Calculated properties

## gamma-TiCu (P4/nmm)
r²SCAN+D3(BJ)-ATM results
volume: 13.9 Å³/atom
experiment: volume = 14.22 Å³/atom (diffraction)